InGa2P3 [I-4m2]
functional: PET-OMat-S (machine-learned potential)
formation energy: -0.3 eV per atom

ScAlO3 [R32], +1.5% [0001] uniaxial strain
functional: DFT-PBEsol
cell volume per atom: 10 Å3/atom
measured: unstrained ScAlO3 (Pnma): volume = 9.30 Å³/atom (293 K, diffraction)

face-centered cubic Ir, P = 15 GPa
functional: DFT-PBE
cell volume per atom: 14 Å3/atom
measured: Ir (Fm-3m) at ambient pressure: volume = 14.15 Å³/atom (diffraction)

HgZnTe2 [P-4m2]
functional: PBEsol+U
cell volume per atom: 31 Å3/atom

4H-SiC [P63mc], +4.5% biaxial strain in the (0001) plane
functional: SevenNet-0 (machine-learned potential)
cell volume per atom: 11 Å3/atom
measured: unstrained SiC (R3m): volume = 10.33 Å³/atom (diffraction)

Hf3ZrO8 [Pmm2], biaxial ε∥ = +2.25%, (100) plane
functional: DFT-PBEsol
remark: doubtful
conduction-band effective mass: 1.17 m_e

GdH3O3 [P63/m], -0.5% biaxial strain in the (0001) plane
functional: MACE-MPA-0 (machine-learned potential)
cell volume per atom: 9 Å3/atom
measured: unstrained GdH3O3 (P63/m): volume = 9.00 Å³/atom (diffraction)

MgCd4Se2Te3 [I-4m2]
functional: RPBE
formation energy: -0.6 eV per atom

MnZrO3 [R-3]
functional: rev-vdW-DF2+U
maximum site-projected spin moment: 4.630 μB

AlB2N3 [Cmc2_1], P = 16 GPa
functional: optB88-vdW
remark: doubtful
hole effective mass (harmonic mean over directions): 1.223 m_e

LiGeNO [Pca2_1]
functional: MACE-MPA-0 (machine-learned potential)
cell volume per atom: 11 Å3/atom

KNaF2 [R-3m], applied [11-20]–[0001] shear of +6.75%
functional: vdW-DF-cx
calculated VBM–CBM gap: 6.1 eV

AlBNSb [P3m1], P = 5 GPa
functional: RPBE+D3
density of states within about 0.2 eV of the Fermi energy: 0.097 states/eV per atom

TaWS3Se, ultrathin sheet, +1% in-plane uniaxial strain perpendicular to the shortest lattice vector
functional: DFT-PBE
remark: doubtful
work function Φ: 5.6 eV

Ge3C [P3m1], biaxial ε∥ = -1.2%, (10-10) plane
functional: PET-OMAD-S (machine-learned potential)
E_strain: 3.013 meV/atom
average of the two in-plane principal stresses (tension taken as positive): -2.482 GPa

CaGd2Se4 [Pnma]
functional: PBE+U
calculated k-mesh bandgap (can be wider than the actual bandgap, values under 0.1 eV given as 0): 1.21 eV

CuInGeSe4 [I-4], +2% biaxial strain in the (001) plane, other dimensions held
functional: AM05
E_strain: 4.052 meV/atom
average of the two in-plane principal stresses (tension taken as positive): 1.259 GPa

BaSrTi2O6 [P4/mmm], +1.6% [001] uniaxial strain
functional: DFT-PBE
lattice parameter along the a axis: 3.968 Å
unit-cell parameter c: 8.091 Å
ρ_calc: 5.431 g/cm³
⟨dNN⟩: 2.152 Å
shortest Ti nearest-neighbour distance: 1.976 Å
longest Ti–neighbour distance in the first coordination sphere: 2.069 Å

MoSeTe, ultrathin sheet, uniaxial strain εxx = +1.5%, x ∥ shortest lattice vector
functional: DFT-PBE
remark: without LO-TO splitting
top zone-centre optical mode: 314 cm⁻¹

LiMnO2 [P2/c], applied [001]–[010] shear of +1.5%
functional: PBE+U
maximum site-projected spin moment: 3.689 μB
measured: LiMnO2 (Pmmn): ordered moment = 3.69 μB (for Mn, at 11 K, by neutron diffraction, on a powder)

SnGeO3 [Amm2]
functional: DFT-PBEsol
remark: doubtful: it includes the strain energy of another functional's geometry
formation energy: -1.3 eV per atom

ZrF4 [Ccce]
functional: PBE+D3(BJ)
formation energy: -3.7 eV per atom
measured: ZrF4 (monoclinic, C2/c): formation enthalpy = -1911.3 kJ/mol (298 K)

Au2ScGaO4 [P-3m1]
functional: SevenNet-0 (machine-learned potential)
elastic tensor component C44: 17.54 GPa
Poisson's ratio (Hill): 0.382
longitudinal wave velocity of the polycrystalline aggregate: 4.678 km/s
S-wave velocity of the polycrystalline material: 2.045 km/s
elastic-constant Debye temperature TD: 289.4 K

SnZrS2Te2, ultrathin sheet, biaxially strained in plane by -0.75%
functional: PET-MAD-S 1.6 (machine-learned potential)
E_strain: 1.049 meV/atom
mean in-plane 2D stress (positive = tensile): -0.522 N/m